We ran r²SCAN on Ba2YCu3O7 [Pmmm] and found that its longitudinal speed of sound is 5.76 km/s, its transverse speed of sound is 3.19 km/s and its Debye temperature is 442 K. Experiment gives Ba2YCu3O7 (Pmmm) a longitudinal speed of sound of 4.2 km/s (ceramic, 300 K), a transverse speed of sound of 2.6 km/s (ceramic, 300 K) and a Debye temperature of 400 K (approximate value).
When zeta-Fe2N-type divanadium carbide is calculated with vdW-DF3-opt2, the longitudinal speed of sound is 8.43 km/s, the transverse speed of sound is 4.56 km/s and the Debye temperature is 686 K. In the lab, V2C (phase not stated) shows a Debye temperature of 490 K (calorimetric, low-temperature specific heat).
When rock-salt sodium fluoride [Fm3̄m] is calculated with rVV10, the longitudinal speed of sound is 5.88 km/s, the transverse speed of sound is 3.46 km/s and the Debye temperature is 489 K. Measurements on it find a longitudinal speed of sound of 5.66 km/s (cubic, single crystal, 298 K), a transverse speed of sound of 3.323 km/s (NaCl structure, polycrystal, derived from elastic constants and density, VRH average) and a Debye temperature of 492 K (from elastic constants at 4.2 K).
We ran DFT-LDA on CsCl-type cesium iodide [Pm3̄m] and found that its longitudinal speed of sound is 2.45 km/s, its transverse speed of sound is 1.41 km/s and its Debye temperature is 134 K. When CsI (Pm-3m) is measured, the longitudinal speed of sound is 2.225 km/s (CsCl type, 286 K, Hill average from single-crystal constants, ultrasonic pulse), the transverse speed of sound is 1.267 km/s (CsCl structure, polycrystal, derived from elastic constants and density, VRH average) and the Debye temperature is 115 K (from elastic constants).
We ran r²SCAN on cadmium silicon phosphide [I4̄2d] and found that its longitudinal speed of sound is 5.94 km/s, its transverse speed of sound is 3.28 km/s and its Debye temperature is 389 K. Measurements on CdSiP2 (I-42d) find a Debye temperature of 282 K (chalcopyrite).
We ran rev-vdW-DF2 on α-alumina [R3̄c] and found that its longitudinal speed of sound is 10.6 km/s, its transverse speed of sound is 6.25 km/s and its Debye temperature is 1003 K. When it is measured, the longitudinal speed of sound is 10.84 km/s (corundum), the transverse speed of sound is 6.37 km/s (corundum) and the Debye temperature is 1030 K (corundum, 298 K, from elastic constants, from room-temperature elastic moduli).
We ran revTPSS on CsH2PO4 [P21/m] and found that its longitudinal speed of sound is 3.14 km/s, its transverse speed of sound is 1.66 km/s and its Debye temperature is 207 K.
We ran r2SCAN+rVV10 on PtHg [P4/mmm] and found that its longitudinal speed of sound is 3.48 km/s, its transverse speed of sound is 1.46 km/s and its Debye temperature is 189 K. Experiment gives PtHg (phase not stated) a Debye temperature of 206 K (from two-phase Hg63Pt37 sample, Mössbauer recoil-free fraction).
We ran DFT-LDA on niobium and found that its longitudinal speed of sound is 4.97 km/s, its transverse speed of sound is 1.60 km/s and its Debye temperature is 194 K. Measurements on it find a longitudinal speed of sound of 4900 m/s (bcc), a transverse speed of sound of 2.11 km/s (ultrasonic) and a Debye temperature of 275 K (bcc, 298 K).
We ran LAK on vanadium aluminum carbide MAX phase [P6₃/mmc] and found that its longitudinal speed of sound is 8.73 km/s, its transverse speed of sound is 5.33 km/s and its Debye temperature is 764 K. When it is measured, the longitudinal speed of sound is 7.989 km/s (polycrystal, ultrasonic speeds of sound), the transverse speed of sound is 4.913 km/s (polycrystal, ultrasonic speeds of sound) and the Debye temperature is 696 K (211 MAX phase, from elastic constants).
We ran AM05 on TiFe [Pm-3m] and found that its longitudinal speed of sound is 7.07 km/s, its transverse speed of sound is 3.86 km/s and its Debye temperature is 548 K. Experiment gives TiFe (Pm-3m) a Debye temperature of 529 K (CsCl type, Mossbauer lattice temperature from 78-295 K slope, bare Fe atom mass assumed, 57Fe Mossbauer recoil-free fraction).
We ran vdW-DF2 on NiTa2O6 [P42/mnm] and found that its longitudinal speed of sound is 5.96 km/s, its transverse speed of sound is 3.22 km/s and its Debye temperature is 457 K.
We ran r2SCAN+D4 on boron carbide [Cm] and found that its longitudinal speed of sound is 14.5 km/s, its transverse speed of sound is 9.20 km/s and its Debye temperature is 1557 K. As measured, B4C (R-3m) has a longitudinal speed of sound of 13.49 km/s (ceramic, hot pressed, 99.5% dense, ultrasonic), a transverse speed of sound of 8.74 km/s (ceramic, 298 K, hot-pressed, 97% purity, about 99% dense, unstressed, ultrasonic pulse-echo) and a Debye temperature of 1480 K (polycrystal, from elastic constants, ultrasonic pulse-echo overlap).
When hexagonal rhenium diboride is calculated with optB88-vdW, the longitudinal speed of sound is 7.41 km/s, the transverse speed of sound is 4.61 km/s and the Debye temperature is 717 K. When it is measured, the Debye temperature is 738 K (polycrystal, 300 K, from elastic constants, resonant ultrasound spectroscopy).
We ran rev-vdW-DF2 on β-pyrochlore RbOs₂O₆ and found that its longitudinal speed of sound is 5.89 km/s, its transverse speed of sound is 3.43 km/s and its Debye temperature is 462 K. Measurements on RbOs2O6 (Fd-3m) find a Debye temperature of 230 K (beta-pyrochlore, powder, 1 K, calorimetric, specific heat).
When ruthenium is calculated with revPBE+D3, the longitudinal speed of sound is 7.11 km/s, the transverse speed of sound is 4.18 km/s and the Debye temperature is 582 K. Experiment gives it a longitudinal speed of sound of 6.75 km/s (single crystal), a transverse speed of sound of 3740 m/s (hcp) and a Debye temperature of 600 K (hexagonal, approximate).
We ran rev-vdW-DF2 on BaIrO3 [Pm-3m] and found that its longitudinal speed of sound is 5.28 km/s, its transverse speed of sound is 2.70 km/s and its Debye temperature is 381 K. In experiments on BaIrO3 (3C), the Debye temperature is 335 K (calorimetric, low-temperature specific heat).
When B1 silver chloride is calculated with vdW-DF3-opt2, the longitudinal speed of sound is 3.33 km/s, the transverse speed of sound is 1.19 km/s and the Debye temperature is 141 K. As measured, AgCl (Fm-3m) has a longitudinal speed of sound of 3.114 km/s (rock salt, 295 K, Hill average of single-crystal elastic constants, ultrasonic pulse), a transverse speed of sound of 1.206 km/s (rock salt, 300 K, Hill average of single-crystal constants, ultrasonic pulse) and a Debye temperature of 180 K (calorimetric, Debye fit near T = 0.3 theta).
We ran GGA-PBEsol on titanium silicon carbide [P6₃/mmc] and found that its longitudinal speed of sound is 9.27 km/s, its transverse speed of sound is 5.69 km/s and its Debye temperature is 822 K. Measurements on it find a longitudinal speed of sound of 9.14 km/s (polycrystal), a transverse speed of sound of 5.613 km/s (polycrystal, ultrasonic pulse-echo) and a Debye temperature of 784 K (312 MAX phase, from elastic constants).
When chalcopyrite CdSnAs2 [I-42d] is calculated with revPBE+D3, the longitudinal speed of sound is 3.85 km/s, the transverse speed of sound is 1.97 km/s and the Debye temperature is 214 K. When it is measured, the transverse speed of sound is 2.06 km/s and the Debye temperature is 223 K (from elastic constants).
When La4310 [Cmce] is calculated with revPBE, the longitudinal speed of sound is 5.04 km/s, the transverse speed of sound is 2.67 km/s and the Debye temperature is 377 K. As measured, La4Ni3O10 (trilayer Ruddlesden-Popper, monoclinic P21/a, P21/c) has a Debye temperature of 450 K (single crystal, calorimetric, low-temperature heat capacity fit).
When ThCr2Si2-type BaPd₂As₂ [I4/mmm] is calculated with revPBE+D3, the longitudinal speed of sound is 4.16 km/s, the transverse speed of sound is 2.23 km/s and the Debye temperature is 271 K. In the lab, BaPd2As2 (ThCr2Si2-type tetragonal, I4/mmm) shows a Debye temperature of 144 K (single crystal, calorimetric, specific heat).
We ran revPBE+D3 on YbB6 [Pm-3m] and found that its longitudinal speed of sound is 6.86 km/s, its transverse speed of sound is 3.83 km/s and its Debye temperature is 538 K. In experiments on it, the Debye temperature is 265 K.
When zinc-blende BP [F-43m] is calculated with AM05, the longitudinal speed of sound is 11.3 km/s, the transverse speed of sound is 7.39 km/s and the Debye temperature is 1064 K. In the lab, it shows a Debye temperature of 980 K (sphalerite, approximate, low-temperature form).
We ran r²SCAN on ytterbium [Fm3̄m] and found that its longitudinal speed of sound is 2.11 km/s. In experiments on Yb (fcc, Fm-3m), the longitudinal speed of sound is 1820 m/s.
When chalcopyrite zinc germanium arsenide is calculated with vdW-DF-cx, the longitudinal speed of sound is 4.72 km/s, the transverse speed of sound is 2.71 km/s and the Debye temperature is 315 K. Experimentally, it has a transverse speed of sound of 2.73 km/s and a Debye temperature of 263 K (from elastic constants).
We ran RPBE on YNiSi3 [Cmmm] and found that its longitudinal speed of sound is 6.97 km/s, its transverse speed of sound is 4.22 km/s and its Debye temperature is 541 K. As measured, it has a Debye temperature of 466 K (orthorhombic Cmmm, single crystal, calorimetric, thermal relaxation calorimetry).
When γ-CuI [F-43m] is calculated with revTPSS, the longitudinal speed of sound is 3.27 km/s, the transverse speed of sound is 1.58 km/s and the Debye temperature is 174 K. As measured, CuI (F-43m) has a longitudinal speed of sound of 2.797 km/s (zincblende, single crystal, 300 K, Hill average of single-crystal constants, ultrasonic pulse) and a Debye temperature of 165 K (from elastic constants, from the elastic constants measured by Hanson et al.).
When marcasite-type ruthenium diantimonide [Pnnm] is calculated with r2SCAN+D4, the longitudinal speed of sound is 5.28 km/s, the transverse speed of sound is 3.17 km/s and the Debye temperature is 373 K. Experiment gives it a Debye temperature of 359 K (single crystal, calorimetric, specific heat).
We ran BEEF-vdW on erbium aluminum garnet (Er₃Al₅O₁₂) and found that its longitudinal speed of sound is 7.10 km/s, its transverse speed of sound is 4.13 km/s and its Debye temperature is 613 K. In the lab, it shows a Debye temperature of 630 K.
We ran DFT-LDA on gamma′-trinickel aluminide [Pm3̄m] and found that its longitudinal speed of sound is 6.61 km/s, its transverse speed of sound is 3.46 km/s and its Debye temperature is 514 K. Experimentally, it has a Debye temperature of 462 K (from elastic constants, from measured elastic constants).
When SmPd₂Al₃ [P6/mmm] is calculated with revPBE, the longitudinal speed of sound is 5.24 km/s, the transverse speed of sound is 2.94 km/s and the Debye temperature is 368 K.